Computed values

Zr3Ti3Sn2Si [P-62m] by r2SCAN+SOC => calculated band gap 0.00 eV
Cd4SSe3 [Pm], -0.8% biaxial strain in the (001) plane by HSE06 hybrid DFT => calculated band gap 1.62 eV
ZnGe2 [Fm-3m] by HSE06 hybrid DFT => calculated band gap 0.00 eV
zinc cyanamide (ZnCN₂) [I-42d] by MS2 => calculated band gap 3.59 eV [expt.: band gap = 4.32 eV (indirect gap)]
AgMgSbO₄ [I-4] by HSE06 hybrid DFT => calculated band gap 2.74 eV
BaAg₂TiF₈ [P2/m], biaxial ε_∥ = -1.5%, (100) plane by HSE06 hybrid DFT => calculated band gap 3.58 eV
BeZn₃Se₄ [I-42m] by HSE06 hybrid DFT => calculated band gap 2.91 eV
zinc telluride (ZnTe) [F-43m], under uniaxial strain of +2.4% in the [001] direction by HSE06 hybrid DFT => calculated band gap 2.15 eV [expt.: unstrained ZnTe (F-43m): band gap = 2.26 eV]
CdZn₃O₄ [Amm2] by M08-SO => calculated band gap 4.48 eV [expt.: CdZn3O4 (alloy, P63mc): band gap = 2.46 eV (film, near-band-edge luminescence)]
Sr₃SeTe₂ [P-3m1] by revM11 => calculated band gap 7.13 eV
hafnium disulphide (HfS₂) [P6₃mc] by vdW-DF3-opt2 => calculated band gap 0.98 eV [expt.: HfS2 (P-3m1): band gap = 1.96 eV (indirect)]
Sc₆Cu₄AlIn [I4/mmm] by r2SCAN meta-GGA => calculated band gap 0.00 eV
Sr₄SSe₃ [P4/mmm] by HSE06 hybrid DFT => calculated band gap 3.14 eV
Ta₃NbNi₄Ga₄ [P-43m] by r2SCAN meta-GGA => calculated band gap 0.44 eV
W₂S₃Te [P3m1], under uniaxial strain of +2% in the [11-20] direction by B1WC => calculated band gap 0.94 eV
CaPdBi₂O₆ [R3] by r2SCAN meta-GGA => calculated band gap 1.37 eV
K₃NaC₄N₄ [Fmm2] by HSE06 hybrid DFT => calculated band gap 6.80 eV
Cd₃Mg₃S₂Se₄ [P-3m1] by HSE06 hybrid DFT => calculated band gap 1.41 eV
ScIn2AlN4 [R-3m], +3.6% biaxial strain in the (0001) plane, other dimensions held by DFT-LDA => calculated band gap 1.46 eV
CaYSeS [R3m], +3.6% shear deformation between [0001] and [1-100] by HSE06 hybrid DFT => calculated band gap 0.00 eV
Ga₄AlInAs₂Sb₄ [C2] by DFT-LDA => calculated band gap 0.00 eV
Cd₂Sn₂S₃Se [R3m], using the Pb₂Sn₂S₃Se cell parameters by DFT (PBEsol) => calculated band gap 0.40 eV
LaTiPt₂Ge₂ [P-3m1], using the LaScPt₂Ge₂ cell parameters by HSE06 hybrid DFT => calculated band gap 0.00 eV
zircon-type hafnium orthosilicate by HSE06 hybrid DFT => calculated band gap 7.24 eV [expt.: HfSiO4 (amorphous): band gap = 6.0 eV]
CaTiCu₂Ge [I-4m2], using the CaTiIr₂Ge cell parameters by optPBE-vdW => calculated band gap 0.00 eV
Cd₂SiSeS₃ [P1] by DD-r2SCANH => calculated band gap 3.33 eV
AgPt [P4/nmm], superlattice, 2/2 stacking by HSEsol+SOC => calculated band gap 0.00 eV
In3Al2P2As3 [Imm2], +1.5% shear strain between [100] and [001] by HSE06 hybrid DFT => calculated band gap 1.46 eV
Cd₂SiGeP₄ [I-4] by r2SCAN meta-GGA => calculated band gap 1.62 eV
Mo₆PtIr [Pm-3] by BEEF-vdW => calculated band gap 0.00 eV
Hf3SSe2Te3 [P3m1], -1.5% biaxial strain in the (0001) plane by MN12-SX => calculated band gap 0.00 eV
RuRhCdSn [F-43m] by HISS => calculated band gap 0.00 eV